S7 Se1 V1 W3 (P3m1, #156)
functional: rev-vdW-DF2
net spin moment: 0.06 μB/atom

Pt1 Te4 V1 (C2/m, #12), -0.75% uniaxial strain along [001]
functional: PBE+D3(BJ)
near-Fermi-level density of states (DOS, window half-width ≈ 0.2 eV): 0.554 states/eV per atom
spin polarisation near the Fermi level: 44.08 %
largest on-site spin moment: 1.448 μB
E_strained − E_unstrained: 0.250 meV per atom
σ (uniaxial, tension positive): -0.396 GPa

wurtzite magnesium telluride, +0.75% biaxial strain in the (0001) plane
functional: PBE
calculated band gap E_g: 2.28 eV
observed: unstrained MgTe (β, wurtzite, P63mc): band gap 3.49 eV (direct)

ZnSiO3 (C2/m)
functional: AM05
electron effective mass m*: 0.34 m₀

cubic Laves phase Au2Pb, +2% biaxial strain in the (001) plane
functional: EAM (force field)
E_strained − E_unstrained: 4.534 meV per atom
average in-plane stress (tensile positive): 1.687 GPa

MnBr2, sheet
functional: r2SCAN
ionization potential: 6.54 eV

Cu1 Gd1 (Pm-3m, #221)
functional: PBEsol
V/N: 20.5 Å³ per atom
observed: volume 21.47 Å³/atom (diffraction)

Hf1 Pt1 S1 Se3 (P3m1, #156)
functional: PBE+D3(BJ)
V/N: 22.0 Å³ per atom

Sr2PdO3 (Immm), +0.75% biaxial strain in the (100) plane
functional: PBE
longest O–neighbour distance in the first coordination sphere: 2.074 Å
(100) out-of-plane strain: -0.470 %

Sn2Ge5Si5 (P3m1)
functional: GFN1-xTB (tight binding)
single-crystal elastic constant C44: 23.50 GPa
VRH Poisson's ratio: 0.327
empirical Vickers hardness estimate: 3.981 GPa
longitudinal wave velocity of the polycrystalline aggregate: 4.965 km/s
transverse sound velocity v_t of the polycrystalline aggregate: 2.519 km/s
Debye temperature Θ_D from the average sound velocity: 288.7 K

Al1 B1 N2 (P-3m1, #164), at 0.5 GPa
functional: PBE+D3(BJ)
lattice constant a: 2.866 Å
c lattice constant: 13.48 Å
D_calc: 2.280 g cm⁻³
mean nearest-neighbour distance: 1.655 Å
minimum first-shell distance around Al: 1.655 Å
longest Al–neighbour distance in the first coordination sphere: 1.655 Å

vacancy-ordered double perovskite Cs2SnCl6 (Fm-3m), +0.75% biaxial strain in the (001) plane
functional: r2SCAN
D_calc: 3.443 g cm⁻³
mean nearest-neighbour distance: 2.731 Å
minimum first-shell distance around Cl: 2.451 Å
longest Cl–neighbour distance in the first coordination sphere: 2.456 Å
(001) out-of-plane strain: -0.738 %